DFT results

MnFeCoAl (F$\bar{4}$3m)
functional: revPBE
calculated band gap: 0.0 eV

TiCuAl$_{2}$ (P4/mmm)
functional: r²SCAN
calculated band gap: 0.0 eV

PbBiO$_{2}$Cl (Cmcm), +6.75% shear strain between [010] and [001]
functional: HSE06
calculated band gap: 3.1 eV
lab value: PbBiO2Cl (Cmcm): optical gap = 2.45 eV (at an unstated temperature, by diffuse reflectance, on a powder)

LaLuTa$_{2}$S$_{8}$ (Cm), on the lattice of LaScTa2S8
functional: revPBE
calculated band gap: 0.8 eV

ordered Ge$_{0.7}$Si$_{0.3}$ (R3m), +1% biaxial strain in the (11-20) plane
functional: SCAN
calculated band gap: 0.4 eV

Hf$_{2}$WTiO$_{8}$ (Pm)
functional: revPBE
calculated band gap: 0.0 eV

zinc-blende ZnS (F$\bar{4}$3m)
functional: LDA
calculated band gap: 2.1 eV
lab value: band gap = 3.66 eV (zincblende, 300 K)

ScInAl2N4 (Cmmm)
functional: PBEsol
calculated band gap: 1.9 eV

ordered CdSe$_{0.5}$Te$_{0.5}$ (P3m1), +3% biaxial strain in the (0001) plane
functional: HSE06
calculated band gap: 1.1 eV

ordered ZrS$_{1.25}$Se$_{0.75}$, atomically thin sheet, +1.6% biaxial strain in its plane
functional: PBE
calculated band gap: 0.9 eV

PbSnAs2, sheet
functional: PBEsol
calculated band gap: 0.6 eV

Al$_{3}$P$_{2}$As (Imm2), on the lattice of Ga3P2As
functional: PBEsol
calculated band gap: 1.3 eV

Co4HfZrSi4 (Cmmm), -1.5% uniaxial strain along [010]
functional: r²SCAN
calculated band gap: 0.0 eV

Co$_{2}$Ni (Cm), +3% uniaxial strain along [001], other dimensions held
functional: PBEsol
calculated band gap: 0.0 eV

HfPtSe$_{4}$ (P2/m)
functional: vdW-DF2
calculated band gap: 0.2 eV

Pb2HfRuO6 (I4mm)
functional: PBE
calculated band gap: 0.0 eV

HfTi$_{2}$Si$_{3}$ (Cmmm), at 4 GPa
functional: PBEsol
calculated band gap: 0.0 eV

Si2CGe (Pmn21), +0.75% biaxial strain in the (001) plane
functional: GFN1-xTB (tight binding)
remark: doubtful: it relaxed to a cell whose proportions differ from the given one's by over 8%
calculated band gap: 0.0 eV

BaSrCoNiO5 (Pmmm), at 6 GPa
functional: LDA
calculated band gap: 0.0 eV

ordered W$_{0.5}$Mo$_{0.5}$SSe (P$\bar{6}$m2), +3% biaxial strain in the (0001) plane, other dimensions held
functional: HSE06
calculated band gap: 0.3 eV
lab value: W0.5Mo0.5SSe (alloy, P63/mmc): optical gap = 1.74 eV (nanostructure, UV-Vis absorbance)

Hf2Zr3O10 (I4/mmm), +2.25% biaxial strain in the (001) plane
functional: r²SCAN
calculated band gap: 3.5 eV

ordered HgS$_{0.5}$Se$_{0.5}$ (Cm)
functional: RPBE
calculated band gap: 0.0 eV

ordered Sc$_{0.5}$In$_{0.5}$N (P3m1)
functional: PBE0
calculated band gap: 3.1 eV

NbMoRuCo (Pmmm), +2.4% biaxial strain in the (001) plane
functional: r²SCAN
calculated band gap: 0.0 eV